DFT results

ReTl7P8O16F16 [C2/m], (310) surface by r2SCAN+rVV10 → surface energy 0.19 J/m2
SnMg2SiN4 [Pc] by r2SCAN → volume 12.2 Å³/atom
Cd15PdGe8Si8P32 [I-4] by r2SCANh → calculated band gap 1.00 eV
BiBaNa [P-62m] by r2SCAN → formation energy -0.97 eV/atom
Ga2PtMg [Cmcm], (010) surface by r2SCAN → work function 3.48 eV
Ag16Cd7TcSi8Te8Se24 [Cm] by r2SCAN+rVV10 → bulk modulus 43 GPa
GaPtNi2 [I-4m2] by r2SCAN (remark: the magnetic order is undecided) → largest atomic moment 0.62 μB, magnetisation 0.23 T, size of the spin polarisation at Fermi level 75 %, lead of parallel spins over the best other order 2 meV per magnetic atom
MgZn2Ge6As8 [P4332] by r2SCAN → calculated band gap 1.45 eV
W3TaCsSe2S6 [P6_3/mmc] by HSE06 → calculated least direct gap 1.94 eV
Ta3Y8PbO21 [C2], pH: 7 by a Pourbaix diagram (r2SCAN, with tabulated energies of ions and oxides) → driving force to decompose in water at pH 7 and 1.23 V 0.08 eV per atom, share of its atoms other than O and H that dissolve or leave as gas at pH 7 and 1.23 V 42 %, volume of the solids with oxygen that it turns into at pH 7 and 1.23 V, over its own 0.6
GaZnLuO4 [P2/m] by HSE06 → volume 12.0 Å³/atom
In2Zr2Na2N [P-3m1] by r2SCAN+rVV10 → density 5.15 g/cm³, energy above competing phases 107 meV/atom, cohesive energy 4.16 eV/atom, states at Fermi level 0.51 per eV per atom
WMoO6 [Pmn21] by r2SCAN+D4 → density 6.23 g/cm³, energy above competing phases 54 meV/atom
Zr4HfMgN6 [C2/m] by RPBE → adsorption energy of H by RPBE -0.23 eV
RuCoZr2 [Fm-3m] by r2SCAN → net magnetic moment 0.27 μB/atom
InZnSbTe [R3m] by HSE06 → calculated least direct gap 1.02 eV
GaPd24Er4Na3O32 [Im-3] by r2SCAN → formation energy -1.24 eV/atom
TaAl2LiO6 [R3] by r2SCAN → volume 9.5 Å³/atom
nickel trialuminide (NiAl3) [C2/m], (401) surface, no spin by r2SCAN → surface energy 1.24 J/m2
PdRb2S [Cmcm] by the study of doping limits (r2SCAN, against HSE06's band edges) → p-type doping limit above the valence-band top -2.22 eV, n-type doping limit below the conduction-band bottom 0.66 eV
PtTiSi [F-43m] by r2SCAN → shear modulus 78 GPa, Young's modulus 203 GPa
Hf6Al4Na2RbN13 [P-3m1] by r2SCAN+rVV10 → formation energy -1.64 eV/atom
Ba3H2Si2O6 [Pmn2_1] by r2SCAN+rVV10 → density 4.21 g/cm³, energy above competing phases 112 meV/atom, cohesive energy 5.52 eV/atom
La12OCl34 [Pm], site: La5 by a calculation of Ce³⁺'s light (r2SCAN+U ΔSCF and a learned potential's force constants) → width of each of Ce³⁺'s two emission bands at 300 K 138 meV